Computed values

Formula  Symmetry  Case  measured  Method  Remark  Result
MgAg2TiSe4  I-4  -  -  hybrid DFT (HSE06)  -  theoretical band gap E$_{g}$ 2.00 eV
SiZrCN  R3m, No. 160  -  -  hybrid DFT (HSE06)  -  electronic DOS in a window of about ±0.2 eV centered on the Fermi energy 0.211 states/eV per atom; mean carrier speed at the Fermi energy 7.543 10⁵ m/s
Cu$_{2}$VTeS$_{3}$  Cm, No. 8  -  -  DFT (r2SCAN)  -  electronic DOS in a window of about ±0.4 eV centered on the Fermi energy 0.452 states/eV per atom
Hg$_{2}$CdSeTe$_{2}$  Cm, No. 8  -  -  Stillinger-Weber (force field)  -  G$_{Hill}$ 17.67 GPa; VRH Young's modulus 46.91 GPa; Poisson's ratio (Hill) 0.327; isotropic aggregate V$_{P}$ 3.053 km s⁻¹; polycrystalline transverse sound velocity 1.547 km s⁻¹; Debye temperature (elastic) 163.0 K
Sr$_{2}$YAuO$_{6}$  Fm$\bar{3}$m, No. 225  at the lattice parameters of Ba$_{2}$YAuO$_{6}$  -  DFT (r2SCAN)  without LO-TO splitting  highest phonon wavenumber at q = 0 (without LO–TO splitting) 733 1/cm
KBrF$_{6}$ (potassium hexafluorobromate)  R$\bar{3}$, No. 148  at the lattice parameters of KClF$_{6}$  -  DFT-LDA  -  theoretical minimum direct energy gap 3.975 eV
HgZn7S7Se  P3m1  -  -  rMS-RPBEl  -  electron band mass 0.16 mₑ
ZnMoN$_{2}$  P6$_{3}$/mmc, No. 194  -  -  DFT-LDA  -  G$_{Hill}$ 118.6 GPa; VRH Young's modulus 313.9 GPa; elastic modulus C$_{11}$ 558.5 GPa; elastic modulus C$_{12}$ 218.2 GPa; elastic modulus C$_{13}$ 152.1 GPa
NaLiTeO$_{4}$  I$\bar{4}$, No. 82  +2.4% axial strain in the [110] direction  -  DFT (r2SCAN)  -  lowest optical phonon frequency at Γ (imaginary shown as negative) 143.1 1/cm
Rb$_{2}$MnSnS$_{4}$  I$\bar{4}$2m, No. 121  -  -  MACE-MPA-0 (machine-learned potential)  -  E$_{form}$ -0.82 eV atom⁻¹
Zr2S  P63/mmc  -1.5% uniaxial strain along [0001]  -  DFT (PBEsol)  -  volume 19.6 Å³/atom
Lu$_{2}$Se$_{3}$ (lutetium(III) selenide)  P$\bar{3}$m1, No. 164  -  -  HSE12  -  theoretical minimum direct energy gap 3.825 eV; ΔE (vs. R$\bar{3}$c phase) 51.71 meV/atom
NiAs-type palladium monotelluride  -  +2.4% uniaxial deformation along [1$\bar{1}$00], cell otherwise fixed  -  DFT (r2SCAN)  -  lowest optical phonon frequency at Γ (imaginary shown as negative) 57.20 1/cm
Ga3AlN4  P3m1  +1.2% biaxial strain in the (0001) plane  -  DFT (PBEsol)  -  volume 11.4 Å³/atom
CuHg$_{2}$GaS$_{4}$  I$\bar{4}$, No. 82  -  -  DFT (r2SCAN)  -  density 6.257 g cm⁻³; mean nearest-neighbour distance 2.363 Å; lattice parameter a 5.663 Å; length of lattice vector c 10.97 Å; average distance from S to its 4 nearest neighbors 2.434 Å
CsAcTe$_{2}$  R$\bar{3}$m, No. 166  -  -  hybrid DFT (HSE06)  -  volume 46.4 Å³/atom
ordered In$_{2}$S$_{2}$Te$_{0.5}$Se$_{0.5}$  Imm2, No. 44  -  -  DFT (PBEsol)  without LO-TO splitting  highest phonon wavenumber at q = 0 (without LO–TO splitting) 337 1/cm
InAl$_{5}$  P4/mmm, No. 123  -  -  LAK  -  theoretical band gap E$_{g}$ 0.00 eV
MgHfN2  R-3m  at 10 GPa  -  DFT (PBEsol)  -  lowest optical phonon frequency at Γ (imaginary shown as negative) 182.8 1/cm
N (nitrogen)  P6$_{3}$/mmc, No. 194  -  -  rev-vdW-DF2  -  ΔE (vs. Immm phase) 6.51 meV/atom
CaY$_{2}$Ag$_{2}$Au  I4mm, No. 107  -  -  MACE-MPA-0 (machine-learned potential)  -  volume 24.5 Å³/atom
SrAg$_{4}$Sb$_{2}$  R$\bar{3}$m, No. 166  +3% uniaxial deformation along [11$\bar{2}$0], cell otherwise fixed  -  SCAN+rVV10  -  theoretical band gap E$_{g}$ 0.00 eV
ordered In$_{0.5}$Al$_{0.5}$N  I$\bar{4}$2d, No. 122  -0.5% axial strain in the [001] direction  -  DFT (PBEsol)  -  ΔE vs. the undeformed cell 0.139 meV/atom; uniaxial stress (tension positive) -0.584 GPa
CrCdAlF6  P312  -  -  DFT (r2SCAN)  -  volume 15.7 Å³/atom
La$_{2}$Co$_{3}$Ni  R$\bar{3}$m, No. 166  -  -  MACE-MPA-0 (machine-learned potential)  -  E$_{form}$ -0.12 eV atom⁻¹
MgZrMn4  F-43m  -  -  hybrid DFT (HSE06)  -  theoretical band gap E$_{g}$ 0.00 eV
LaZn2Al2  I4/mmm  -  volume = 20.29 Å³/atom (diffraction)  DFT (PBEsol)  -  volume 19.3 Å³/atom
Al$_{2}$AgCu$_{5}$  P4/mmm, No. 123  -  -  EAM (force field)  -  compression modulus 109 GPa
CoV  Pm-3m  -  -  DFT (r2SCAN)  -  electronic DOS in a window of about ±0.2 eV centered on the Fermi energy 0.503 states/eV per atom; mean carrier speed at the Fermi energy 3.117 10⁵ m/s; spin polarisation near the Fermi level 68.29 %; largest local spin magnetic moment μ$_{spin}$ 1.551 μB
TiWGeSi3  C2  -  -  DFT (PBEsol)  -  compression modulus 177 GPa
Ca3SiO  Imma  -  -  DFT (PBEsol)  -  E$_{form}$ -1.55 eV atom⁻¹
K4ZnSb2  R-3m  -  -  DFT (PBEsol)  -  volume 41.6 Å³/atom